{"compound": "ScSbSTe2", "system": "two-dimensional structure", "method": "DFT-LDA", "remark": "doubtful", "ionization energy [eV]": 5.4}
{"compound": "monoclinic W3MoS2Te6", "space_group": "Pm, no. 6", "system": "-3.6% strain applied along the [100] axis", "method": "r²SCAN+D3(BJ)", "mean atomic volume [A^3/atom]": 24}
{"compound": "monoclinic ordered WS1.25Se0.75", "space_group": "Pm, no. 6", "system": "biaxial ε∥ = -1%, (001) plane", "method": "r2SCAN meta-GGA", "hole eff. mass (directional harmonic avg.) [m_0]": 0.713}
{"compound": "rhombohedral HfMoCN", "space_group": "R3m, no. 160", "method": "r2SCAN meta-GGA", "mean atomic volume [A^3/atom]": 11}
{"compound": "orthorhombic Co7Cu3", "space_group": "Amm2, no. 38", "method": "MEAM (force field)", "K0 [GPa]": 188}
{"compound": "HfZrN", "space_group": "Cmmm", "system": "-2.4% biaxial strain in the (100) plane, other dimensions held", "method": "r²SCAN+rVV10", "DOS at the Fermi level [states/eV per atom]": 0.401}
{"compound": "trigonal YGaN2", "space_group": "P3m1, no. 156", "method": "GGA-PBE", "computed Eg [eV]": 1.1}
{"compound": "trigonal W2Ti2C3Si", "space_group": "P-3m1, no. 164", "system": "+1.2% [11-20]/[1-100] shear strain", "method": "r2SCAN meta-GGA", "D(E) averaged from about 0.4 eV below to about 0.4 eV above EF [states/eV per atom]": 0.381, "strain energy [meV/atom]": 0.593, "τ_shear [GPa]": 1.492}
{"compound": "W6CoPt", "space_group": "P4/mmm", "method": "GGA-PBE", "D(E) averaged from about 0.2 eV below to about 0.2 eV above EF [states/eV per atom]": 0.921, "degree of spin polarisation around EF [%]": -3.42, "largest local magnetic moment (spin contribution) [Bohr magnetons]": 0.279}
{"compound": "VTe2", "system": "two-dimensional structure", "method": "HSE06 hybrid DFT", "largest local magnetic moment (spin contribution) [Bohr magnetons]": 1.399}
{"compound": "Cu", "space_group": "Fm-3m", "method": "PBE+D3", "D(E) averaged from about 0.2 eV below to about 0.2 eV above EF [states/eV per atom]": 0.298, "average electron speed at the Fermi level [10⁵ m/s]": 10.93}
{"compound": "trigonal Al2Cu", "space_group": "P-3m1, no. 164", "system": "+1.5% strain applied along the [1-100] axis", "method": "revPBE", "lowest ω_opt(Γ) (< 0 if imaginary) [1/cm]": 154.5}
{"compound": "rhombohedral Fe2OS", "space_group": "R3m, no. 160", "method": "GGA-PBE", "average electron speed at the Fermi level [10⁵ m/s]": 1.423, "largest local magnetic moment (spin contribution) [Bohr magnetons]": 3.089}
{"compound": "NbMoN2", "space_group": "P3m1", "method": "DFT-LDA", "remark": "doubtful: it includes the strain energy of another functional's geometry", "heat of formation [eV per atom]": -1.2}
{"compound": "trigonal TaSnSe4", "space_group": "P-3m1, no. 164", "method": "PBE+D3(BJ)", "ρ [g/cm3]": 7.302, "mean distance to the closest neighbouring atom [Å]": 2.656, "a-axis lattice constant [Å]": 3.648, "cell length c [Å]": 12.15, "average of the 6 shortest interatomic distances from the Ta site [Å]": 2.632}
{"compound": "trigonal GeSi3C3Sn", "space_group": "P3m1, no. 156", "system": "pressurized to 1 GPa", "method": "WC", "D(E) averaged from about 0.4 eV below to about 0.4 eV above EF [states/eV per atom]": 0.155}
{"compound": "hexagonal ordered W0.5Mo0.5Co3", "space_group": "P-6m2, no. 187", "system": "+1% strain applied along the [11-20] axis", "method": "GGA-PBE", "D(E) averaged from about 0.2 eV below to about 0.2 eV above EF [states/eV per atom]": 0.709, "degree of spin polarisation around EF [%]": -17.37, "largest local magnetic moment (spin contribution) [Bohr magnetons]": 0.392, "strain energy [meV/atom]": 1.246, "σ (uniaxial, tension positive) [GPa]": 3.623}
{"compound": "cubic PbTiO3", "space_group": "Pm-3m", "system": "started as Pm-3m", "method": "PBE+U", "mean atomic volume [A^3/atom]": 13, "measured": "PbTiO3 (P4mm): volume = 12.68 Å³/atom (298 K, diffraction)"}
{"compound": "rock-salt ZrN", "space_group": "Fm-3m, no. 225", "method": "GGA-PBEsol", "D(E) averaged from about 0.2 eV below to about 0.2 eV above EF [states/eV per atom]": 0.326, "average electron speed at the Fermi level [10⁵ m/s]": 10.37, "Voigt–Reuss–Hill shear modulus [GPa]": 161.9, "isotropic Young's modulus in the Voigt–Reuss–Hill (VRH) scheme [GPa]": 404.9, "elastic constant C11 [GPa]": 589.5, "elastic constant C12 [GPa]": 110.1, "measured": "shear modulus = 157 GPa (cubic rocksalt), Young's modulus = 510 GPa (fcc), C11 = 471 GPa (295 K, neutron scattering), C12 = 88 GPa (rock salt)"}
{"compound": "KLaMoO4", "space_group": "P4/nmm", "method": "AM05+U", "D(E) averaged from about 0.4 eV below to about 0.4 eV above EF [states/eV per atom]": 0.343, "degree of spin polarisation around EF [%]": 83.30, "largest local magnetic moment (spin contribution) [Bohr magnetons]": 1.595}
{"compound": "orthorhombic RhIr3O8", "space_group": "Cmmm, no. 65", "method": "GGA-PBEsol", "heat of formation [eV per atom]": -0.9}
{"compound": "hexagonal ordered W0.8Mo0.2N", "space_group": "P-6m2, no. 187", "system": "under uniaxial strain of +3% in the [0001] direction, other dimensions fixed", "method": "GGA-PBEsol", "mean distance to the closest neighbouring atom [Å]": 2.195, "shortest N–neighbor distance in the first coordination shell [Å]": 2.160, "distance from nitrogen to the furthest atom in its first coordination sphere [Å]": 2.259}
{"compound": "SbBN2", "space_group": "R3m", "method": "PET-OMat-S (machine-learned potential)", "lowest ω_opt(Γ) (< 0 if imaginary) [1/cm]": 182.6}
{"compound": "Pt2TaSi", "space_group": "Pmc21", "method": "PET-OMAD-S (machine-learned potential)", "Voigt–Reuss–Hill shear modulus [GPa]": 68.75, "isotropic Young's modulus in the Voigt–Reuss–Hill (VRH) scheme [GPa]": 185.2}
{"compound": "orthorhombic LiGaSe2", "space_group": "Ima2, no. 46", "method": "GGA-PBEsol", "remark": "doubtful: the gap is so narrow that the bands may be inverted", "electron effective mass m* [m_0]": 0.12}
{"compound": "KLaHf2O6", "space_group": "Fm-3m", "system": "at 8 GPa", "method": "HSE06 hybrid DFT", "computed Eg [eV]": 4.7}
{"compound": "monoclinic ReWS4", "space_group": "Pm, no. 6", "method": "rSCAN", "D(E) averaged from about 0.2 eV below to about 0.2 eV above EF [states/eV per atom]": 0.436}
{"compound": "orthorhombic PtNi3Si4", "space_group": "Pmc21, no. 26", "system": "(001) biaxial strain, ε∥ = +3%, ε⊥ = 0", "method": "GGA-PBE", "mean distance to the closest neighbouring atom [Å]": 2.355, "shortest Pt–neighbor distance in the first coordination shell [Å]": 2.412, "distance from platinum to the furthest atom in its first coordination sphere [Å]": 2.908}
{"compound": "Ga2Al2B3As7", "space_group": "I-4m2", "system": "+1.2% uniaxial strain along [100]", "method": "GGA-PBEsol", "cell length c [Å]": 37.89, "ρ [g/cm3]": 4.753, "mean distance to the closest neighbouring atom [Å]": 2.253, "shortest Ga–neighbor distance in the first coordination shell [Å]": 2.395, "distance from gallium to the furthest atom in its first coordination sphere [Å]": 2.402, "strain averaged over the two transverse directions [%]": -0.235}
{"compound": "MgMnO2", "space_group": "R-3m", "method": "LDA+U", "remark": "not the ground state", "largest local magnetic moment (spin contribution) [Bohr magnetons]": 4.466}
{"compound": "tetragonal ordered Mg0.5Zn0.5O", "space_group": "P4/mmm, no. 123", "method": "PBE0@PBE", "computed minimum direct band gap [eV]": 5.256, "measured": "Mg0.5Zn0.5O (alloy, P63mc): band gap = 4.5 eV (film)"}
{"compound": "NaFeAs", "space_group": "P4/nmm", "system": "+1% uniaxial strain along [001]", "method": "GGA-PBE", "remark": "doubtful", "lowest ω_opt(Γ) (< 0 if imaginary) [1/cm]": 138.3}